CaZn3Cu2 (Cmmm) by MACE-MPA-0 (machine-learned potential) → G_VRH 33.94 GPa, VRH-averaged elastic modulus E 86.73 GPa, frequency of the highest optical mode at Γ in the computed cell 207.1 1/cm, energy relative to the composition-weighted average of CaCu5 and CaZn5 in their P6/mmm forms -27.31 meV atom⁻¹, Poisson's ratio (Voigt–Reuss–Hill average) 0.278, isotropic aggregate V_P 4.291 km/s
Ba3SrTa2O9 (P-3m1) by MACE-MPA-0+D3(BJ) (machine-learned potential) → formation energy -3.21 eV per atom
ordered Hf0.8Zr0.2S2 (C2/m) by PBE+D3(BJ) → volume per atom 21.6 Å³/atom
ZnCdO2 (P4/mmm) by DFT (PBEsol) (remark: doubtful: it includes the strain energy of another functional's geometry) → energy relative to the composition-weighted average of CdO and ZnO in their Fm-3m forms 106.6 meV atom⁻¹
GeS, As_S in a sheet, 1 of 16 replaced by DFT (LDA) → E_vac − E_F 4.67 eV
ordered Hf0.5Zr0.5Br4 (P2) by hybrid DFT (HSE06) (remark: doubtful: it includes the strain energy of another functional's geometry) → energy relative to the composition-weighted average of ZrBr4 and HfBr4 in their P2/c forms 0.110 meV atom⁻¹
Pd2GeSi (P21/m) by DFT (PBE) → unit cell dimension a 5.748 Å, cell length b 3.500 Å, c-axis length 6.304 Å, mass per unit volume 8.211 g/cc, mean NN distance 2.480 Å, β (conventional cell) 90.03 degrees
LuS, (001) slab, thickness ≈ 11 Å, Sc substituted for the outermost Lu by DFT (PBEsol) → DOS within ~0.2 eV of E_F 0.611 states/eV per atom
TaP (11-20) surface (P-6m2), 11.5 Å thick by DFT (r2SCAN) → E_vac − E_F 4.08 eV
ordered Sn0.5Ge0.5S0.5Se0.5 (Pm), two-dimensional crystal, layer count 1 by DFT (LDA) (remark: doubtful) → electron affinity χ 3.40 eV
CoAg (R-3m) by WC → net magnetization 0.87 μB/atom
Fe3Co5Pt2 (P4/mmm), Ir_Co (8-fold site), 1 of 20 replaced by DFT (PBE) → DOS within ~0.4 eV of E_F 0.860 states/eV per atom, spin polarization ratio near the Fermi energy -53.66 %, total magnetization of the cell 71.34 μ_B, maximum site-projected spin moment 2.814 μ_B
Mn2IrPt (C2/m) by PET-OMat-S (machine-learned potential) (remark: not the ground state) → formation energy -0.21 eV per atom
NaFeAs (P4/nmm) by DFT (PBEsol) → volume per atom 17.1 Å³/atom
alpha-Bi2O3 (010) surface, 8.1 Å thick by DFT (r2SCAN) → mean NN distance 2.110 Å, slab thickness d between the centres of the outermost atoms 7.200 Å, min. internuclear distance 2.084 Å
AuCu3Sn4 (10-10) surface (P-3m1), 3.6 Å thick by DFT (PBEsol) → mean NN distance 2.569 Å, slab thickness d between the centres of the outermost atoms 2.066 Å, min. internuclear distance 2.514 Å
Sc3Al2N5 (Immm), (001) surface, 22.8 Å film by SCAN → calculated band gap 0.92 eV
thortveitite-type Mg2As2O7 (110) surface (C2/m), 15.5 Å thick by hybrid DFT (HSE06) → electron affinity χ 3.99 eV
B3 AlP by MS2 (remark: doubtful: it includes the strain energy of another functional's geometry) → formation energy -0.77 eV per atom [experiment: formation enthalpy -166.5 kJ/mol (single crystal, 298 K)]
ordered Si0.5Sn0.375Ge0.125 (Pm-3m) by DFT (PBE) (remark: doubtful: the cell and its end members may not have kept one structure) → energy relative to the composition-weighted average of SiSn and SiGe in their Fm-3m forms 33.36 meV atom⁻¹
ScInSiGeO7 (P1) by DFT (PBEsol) → directional harmonic mean hole mass ⟨1/m_h*⟩⁻¹ 2.007 m₀, G_VRH 54.52 GPa, VRH-averaged elastic modulus E 145.0 GPa, frequency of the highest optical mode at Γ in the computed cell 1053 1/cm
ZrAsBr (P3m1) by PBE+D3(BJ) → calculated smallest direct gap 1.599 eV
Fe2CoMn (110) surface (P4/mmm), 3.9 Å thick by DFT (PBEsol) → surface energy γ 2.95 J/m2
Ag3PS4 (Pmn2_1) by DFT (PBEsol) → volume per atom 20.6 Å³/atom [experiment: volume 21.32 Å³/atom (diffraction)]
YSc4N5 (Immm), V_N× (site 3 of 3), 30-atom cell, μ_i = μ_i(pure element) by PET-OMAD-S (machine-learned potential) → ΔE_f 3.61 eV
CoFe (010) surface (Cmme), 7.9 Å thick by DFT (PBEsol) → surface energy γ 2.66 J/m2
Cd3Se2S (Cc) by DFT (r2SCAN) → calculated band gap 1.18 eV
Nb2VSnO8 (Imm2) by DFT (PBEsol) → volume per atom 11.5 Å³/atom
RuIr (P-6m2), (11-20) surface, 8.2 Å film by rVV10 → E_vac − E_F 5.04 eV
zinc-blende InP (F-43m) by HSE03 → calculated band gap 1.04 eV [experiment: band gap 1.34 eV (298 K)]
AlCu (P4/mmm) by revPBE+D3(BJ) → bulk modulus K 132 GPa
Ga2LuAlO6 (R3) by DFT (PBEsol) → mass per unit volume 7.083 g/cc, mean NN distance 1.941 Å, unit cell dimension a 5.091 Å, c-axis length 13.70 Å, mean interatomic distance between aluminum and its 6 nearest neighbouring atoms 1.935 Å